{"compound": "ordered PbHf0.5Zr0.5O3", "space_group": "Fm-3m, No. 225", "method": "SevenNet-0 (machine-learned potential)", "remark": "without LO-TO splitting", "top optical phonon [cm-1]": 806}
{"compound": "CdHg4ZnSe6", "space_group": "Cm, No. 8", "method": "DFT (PBEsol)", "remark": "without LO-TO splitting", "top optical phonon [cm-1]": 198}
{"compound": "CdHgSe2", "space_group": "P-4m2", "method": "DFT (PBEsol)", "remark": "without LO-TO splitting", "top optical phonon [cm-1]": 181}
{"compound": "TiSiO4", "space_group": "Cmmm", "method": "rigid-ion Morse (force field)", "remark": "without LO-TO splitting", "top optical phonon [cm-1]": 953}
{"compound": "ordered Hg0.5Zn0.5S", "space_group": "R3m, No. 160", "method": "PET-OMat-S (machine-learned potential)", "remark": "without LO-TO splitting", "top optical phonon [cm-1]": 307}
{"compound": "PbSi4C5", "space_group": "R3m, No. 160", "method": "SevenNet-l3i5 (machine-learned potential)", "remark": "without LO-TO splitting", "top optical phonon [cm-1]": 874}
{"compound": "AlB5N5Sb", "space_group": "Cm, No. 8", "method": "PET-OMat-S+D3(BJ) (machine-learned potential)", "remark": "without LO-TO splitting", "top optical phonon [cm-1]": 1397}
{"compound": "Na2LiSbO4", "space_group": "P-6m2, No. 187", "method": "MACE-MPA-0 (machine-learned potential)", "remark": "without LO-TO splitting", "top optical phonon [cm-1]": 790}
{"compound": "SrCd2As2", "space_group": "P-3m1, No. 164", "system": "under uniaxial strain of +3% in the [1-100] direction", "method": "PET-MAD-S 1.6 (machine-learned potential)", "remark": "without LO-TO splitting", "top optical phonon [cm-1]": 159}
{"compound": "K2CaZrO4", "space_group": "F-43m, No. 216", "method": "MACE-MPA-0 (machine-learned potential)", "remark": "without LO-TO splitting", "top optical phonon [cm-1]": 857}
{"compound": "wurtzite LiCl", "method": "DFT (PBEsol)", "remark": "without LO-TO splitting", "top optical phonon [cm-1]": 368, "experiment": "LiCl (Fm-3m): highest zone-centre phonon 201 cm⁻¹ (film, far-infrared transmission)"}
{"compound": "Fe2Co3Ni2", "space_group": "I4mm, No. 107", "method": "MEAM (force field)", "remark": "without LO-TO splitting", "top optical phonon [cm-1]": 292}